Simulation summary

Measurements on InSe (phase not stated) find a band gap of 1.2 eV.
Task: estimate the r2SCAN+D3(BJ) result for InSe (indium selenide) [C2/m] (remark: doubtful: it relaxed to a cell whose proportions differ from the given one's by over 8%).
Answer: computed Eg 1.35 eV

Task: estimate the HSE result for Ca7MgSi4 (calcium magnesium silicide) [P-43m].
Answer: computed Eg 1.08 eV

In experiments on unstrained NbPt3 (P21/m), the volume is 15.35 Å³/atom (diffraction).
Task: estimate the r²SCAN result for NbPt3 intermetallic [Pm-3m] ((001)-plane biaxial strain: +1%).
Answer: mean atomic volume 15.8 Å³ per atom

Q: What does PET-OMAD-S (machine-learned potential) give for Zn4SnS3Se2 [Imm2]?
A: The heat of formation is -0.46 eV per atom.

Task: estimate the r2SCAN+D3(BJ)-ATM result for Cd3Zn2S4Se [R3m].
Answer: mean atomic volume 23.3 Å³ per atom

Task: estimate the r2SCAN+rVV10+SOC result for Sc3InS6 (scandium indium sulfide) [R3].
Answer: computed minimum direct band gap 2.162 eV

Q: What does HSE give for YNi2SiP [I4mm]?
A: The density of states within about 0.2 eV of the Fermi energy is 0.298 states/eV per atom.

Q: What does r2SCAN+rVV10 give for NbNiSn intermetallic [F-43m] (under 3 GPa)?
A: The mean atomic volume is 17.3 Å³ per atom.

Q: What does GGA-PBEsol give for Sr2SbH [P4/nmm] (remark: without LO-TO splitting)?
A: The highest-frequency Γ mode without LO–TO splitting is 913 cm-1.

Q: What does DD-RSH-CAM give for KNaLi2S2 (potassium sodium lithium sulfide) [P4mm]?
A: The computed Eg is 4.66 eV.

Q: What does r²SCAN give for LuNbGe4 (lutetium niobium germanide) [Amm2]?
A: The lowest zone-centre optic mode frequency (negative when imaginary) is 85.45 cm-1.

Task: estimate the GGA-PBEsol result for TaWMo4 intermetallic [Cmmm].
Answer: bulk elastic modulus 277 GPa

Task: estimate the r2SCAN+SOC result for Y2ZrZn intermetallic [P4mm].
Answer: mean atomic volume 25.5 Å³ per atom

Q: What does EAM (force field) give for Ni2Cu2Al intermetallic [I4/mmm] ((001)-plane biaxial strain: -1%)?
A: The lowest zone-centre optic mode frequency (negative when imaginary) is 132.9 cm-1.

Task: estimate the GGA-PBEsol result for TiZrGe (titanium zirconium germanide) [I4/mmm].
Answer: bulk elastic modulus 124 GPa

Q: What does WC give for YLaPdCu intermetallic [F-43m] (keeping the YScPdCu lattice)?
A: The density of states within about 0.2 eV of the Fermi energy is 0.789 states/eV per atom and the ⟨vF⟩ is 4.104 10⁵ m/s.

Task: estimate the AK13 result for K2NaLiTeSe [I212121] (remark: doubtful).
Answer: hole effective mass (harmonic mean over directions) 1.762 mₑ

Task: estimate the mBJ result for HgCN2 [R-3m].
Answer: electron band mass 0.56 mₑ

Q: What does rVV10 give for AgAl intermetallic [Cmme] (remark: doubtful)?
A: The density of states within about 0.2 eV of the Fermi energy is 0.290 states/eV per atom.

Measurements on CsI (Pm-3m) find a bulk modulus of 12.6 GPa.
Task: estimate the GGA-PBEsol result for CsI [Fm-3m].
Answer: bulk elastic modulus 10 GPa

Q: What does r²SCAN give for NiVF6 [R-3] (remark: not the ground state)?
A: The mean atomic volume is 11.9 Å³ per atom.

Q: What does SevenNet-l3i5 (machine-learned potential) give for La3LuAu4O4 [I4mm]?
A: The mean atomic volume is 19.9 Å³ per atom.

Q: What does HSE give for HfThI8 [I-4m2]?
A: The heat of formation is -1.20 eV per atom.

Q: What does r²SCAN give for NaCu4P3 (sodium copper phosphide) [R-3m]?
A: The mean atomic volume is 15.9 Å³ per atom.